Calculated properties

Compound; Symmetry; Theory; Volume [Å3/atom]; expt.
Ba-Ag-Ga compound BaAg₃Ga₂; P6/mmm; DFT-r2SCAN; 22; -
Dy₂Te₄SO₁₄; P1̄; HSE06+D3; 14; volume 14.26 Å³/atom (100 K, diffraction)
ordered AuTe₀.₅S₀.₅; Cm; r2SCAN+rVV10; 24; -
nickel; -; DFT-r2SCAN; 10; volume 10.94 Å³/atom (diffraction)
lithium molybdenum sulfide LiMoS₂; P1̄; DFT-r2SCAN; 15; volume 15.02 Å³/atom (diffraction)
nickel ruthenium sulfide NiRuS₄; P2₁/c; DFT-r2SCAN; 15; -
Sc₃SbTe₂; Immm; DFT-r2SCAN; 26; -
Mg₃SeS₂; Cc; DFT-HSE06; 24; -
Tb-Ni-Cd compound Tb₂Ni₂Cd; Cmmm; DFT-r2SCAN; 20; -
Pd-Cd-Al compound Pd₂CdAl; P4/mmm; DFT-r2SCAN; 16; -
Zr4InN2; Cmcm; DFT-r2SCAN; 17; -
sodium barium molybdenum arsenide Na₁₅Ba₁₂MoAs₁₆; P1; r2SCANh; 29; -
ordered ErTe₀.₅S₀.₅; R3m; r2SCAN+rVV10; 24; -
zirconium zinc nitride Zr₄Zn₂N; Fd3̄m; DFT-r2SCAN; 17; -
Zr-Ti-Al compound ZrTiAl; P6₃/mmc; r2SCAN+rVV10; 18; -
Mn₄GeP; Pnma; DFT-r2SCAN; 14; -
AgSbTe; C2/m; r2SCANh; 30; -
WC-type ruthenium monoboride; -; r2SCAN+rVV10; 10; -
titanium tin oxide TiSnO₄; P4̄2₁m; r2SCAN+rVV10; 11; -
titanium molybdenum boride Ti₃Mo₃B₄; Amm2; DFT-r2SCAN; 11; -
Mg2PdGa3; Cm; DFT-r2SCAN; 18; -
BiSc4Se3; Pmmm; DFT-PBEsol; 21; -
hafnium copper germanide Hf₂CuGe₂; C2/m; DFT-r2SCAN; 17; -
Nd-Pt-Ga compound NdPt₃Ga₂; P6/mmm; DFT-r2SCAN; 18; -